Calculated properties

Crystal  Symmetry  System  Functional  Remark  Result  experiment
AgAu2  Cmcm  -  revTPSS  -  density of states within about 0.2 eV of the Fermi level 0.293 states/eV per atom  -
KCaCO3F  P-6m2  under biaxial strain of -3.6% in the (0001) plane  PBEsol  -  volume 13.4 Å³ per atom  unstrained KCaCO3F (P-6m2): volume = 14.32 Å³/atom (293 K, diffraction)
Ba2TiSnO6  Amm2  +2% uniaxial strain along [001], other dimensions held  r2SCAN  -  mean distance to the nearest neighbour 2.135 Å; shortest distance from Ba to its first shell of neighbours 2.829 Å; longest distance from Ba to its first shell of neighbours 3.066 Å  -
Rb2Li2TeSe3  P3m1  0.5 GPa  WC  -  volume 30.0 Å³ per atom  -
SrHfO3  P4mm  -  GW (G0W0 from LDA)  -  theoretical smallest direct gap 6.164 eV  SrHfO3 (Pnma): band gap = 6.1 eV (film, spectroscopic ellipsometry)
anatase (TiO2)  -  starting from the anatase phase  PBEsol  -  lowest optical phonon at the zone centre (negative if imaginary) 140.1 cm⁻¹; mean electronic relative permittivity 6.716; long-wavelength refractive index (mean over directions) 2.591; birefringence (extraordinary less ordinary index) -0.113  electronic permittivity = 6.25 (anatase, single crystal, from square of refractive index), refractive index = 2.45 (anatase), size of the birefringence = 0.073 (anatase, at 589 nm, uniaxial negative)
Cs3CuF5  P4/mbm  +1.5% [110] uniaxial strain  r2SCAN  -  lattice constant a 7.859 Å; lattice constant c 6.577 Å; density 4.556 g/cm³; mean distance to the nearest neighbour 2.370 Å; shortest distance from Cs to its first shell of neighbours 2.873 Å; longest distance from Cs to its first shell of neighbours 3.397 Å  -
Ga4AlSb5  I-4m2  -  PBE  -  bulk modulus 45 GPa  -
AlB3N4  P-6m2  at 6 GPa  rev-vdW-DF2  -  lattice constant a 2.617 Å; lattice constant c 23.17 Å; density 2.790 g/cm³; mean distance to the nearest neighbour 1.555 Å; shortest distance from B to its first shell of neighbours 1.511 Å; longest distance from B to its first shell of neighbours 1.511 Å  -
Au2In  I4/mmm  -  PBEsol+D3(BJ)  -  formation energy -0.19 eV per atom  -
Hf2Ag  I4/mmm  -  LDA  -  volume 19.3 Å³ per atom  -
KLiAu2S2  Amm2  +1.6% biaxial strain in the (001) plane  r2SCAN+D3(BJ)-ATM  without LO-TO splitting  highest zone-center phonon 336 cm⁻¹  -
Ge3Si3N8  Imm2  under biaxial strain of +1% in the (001) plane  PBE  -  volume 9.4 Å³ per atom  -
Ni4AuCuSn2  R-3m  -0.75% [11-20] uniaxial strain  PET-OMat-S (machine-learned potential)  -  energy relative to the unstrained cell -0.077 meV/atom; uniaxial stress, positive in tension 0.214 GPa  -
HfSTe  -  ultrathin sheet, in-plane εxx = εyy = +0.5%  LDA  -  energy relative to the unstrained cell 0.021 meV/atom; mean in-plane stress, positive in tension 0.300 N/m  -
FeRh2Ni  P-6m2  -  PBE  doubtful  volume 12.5 Å³ per atom  -
WSe2  -  sheet  revPBE  -  theoretical smallest direct gap 1.489 eV  -
SrPbZr2O6  Pmm2  under biaxial strain of -0.8% in the (010) plane  PBE  doubtful  hole mass (harmonic mean over directions) 1.923 m_e  -
Ruddlesden-Popper Sr2SnO4  I4/mmm  -  HSE06@PBE  -  theoretical smallest direct gap 4.901 eV  Sr2SnO4 (Cmce): optical gap = 4.6 eV (roughly, at an unstated temperature, by optical absorption)
Si4Ge2CSn  P3m1  ordered, space group P3m1, 8% unlike pairs  r2SCAN  doubtful: it includes the strain energy of another functional's geometry  energy relative to the P3m1 order with 31% unlike pairs -53.06 meV/atom  -
In2GaV2Sb5  Imm2  -  PBE  -  volume 32.5 Å³ per atom  -
Sn2PbSi  R3m  -1% [0001] uniaxial strain  r2SCAN  -  volume 32.5 Å³ per atom  -
WMoS4  -  ultrathin sheet, in the unit cell of WMoSe4  r2SCAN  -  lowest optical phonon at the zone centre (negative if imaginary) 135.2 cm⁻¹  -
CsLuTi2O6  Amm2  -  r2SCAN  -  hole mass (harmonic mean over directions) 1.656 m_e  -